Computed values

According to GGA-PBEsol, intermetallic FePt2Ni (Pmmm) has an E_form of -0.18 eV/atom.
According to LDA, lead zirconium tin oxide (Pb2ZrSnO6) (R3m) has an E_form of -2.31 eV/atom.
At the GGA-PBE level, intermetallic Tm6Hf3V4Pt (P63/mmc) shows an E_form of 0.03 eV/atom.
According to GGA-PBEsol, lithium lanthanum lead phosphide (LiLaPbP2) (Pmmm) has an E_form of -0.75 eV/atom.
According to MACE-MPA-0 (machine-learned potential), lithium tantalum osmium sulfide (Li2TaOsS6) (R3) has an E_form of -0.60 eV/atom.
According to LDA, CsLiO (P63/mmc) has an E_form of -1.51 eV/atom.
According to TPSS, rubidium mercury bromide (RbHgBr3) (Pm-3m) has an E_form of -1.04 eV/atom.
According to GGA-PBEsol, zirconium titanium iron hydride (ZrTiFe2H2) (Amm2) (remark: doubtful: it includes the strain energy of another functional's geometry) has an E_form of -0.23 eV/atom.
At the LAK level, GeSiO4 (P-6m2) (remark: doubtful: it includes the strain energy of another functional's geometry) shows an E_form of -2.38 eV/atom.
At the r²SCAN level, K6CO (P-6m2) (remark: doubtful: it includes the strain energy of another functional's geometry) shows an E_form of 0.34 eV/atom.
According to GGA-PBE, alpha-quartz GeO2 has an E_form of -1.60 eV/atom. In experiments on it, the formation enthalpy is -554.6 kJ/mol (powder, 298 K, fluorine combustion calorimetry).
At the r²SCAN+D4 level, calcium carbide (CaC2) (R-3m) (remark: doubtful: it includes the strain energy of another functional's geometry) shows an E_form of -0.14 eV/atom. In experiments on CaC2 (I4/mmm), the formation enthalpy is -62.7 kJ/mol (298 K).
According to PET-OMat-S (machine-learned potential), Ga3Al3P4As2 (Pmm2) has an E_form of -0.48 eV/atom.
According to LDA, ZrSeTe (P63mc) (remark: doubtful: it includes the strain energy of another functional's geometry) has an E_form of -0.99 eV/atom.
According to r²SCAN, hafnium tungsten nitride (HfWN2) (P-6m2) has an E_form of -1.01 eV/atom.
At the GGA-PBEsol level, Ge2Si3 (R3m) shows an E_form of 0.02 eV/atom.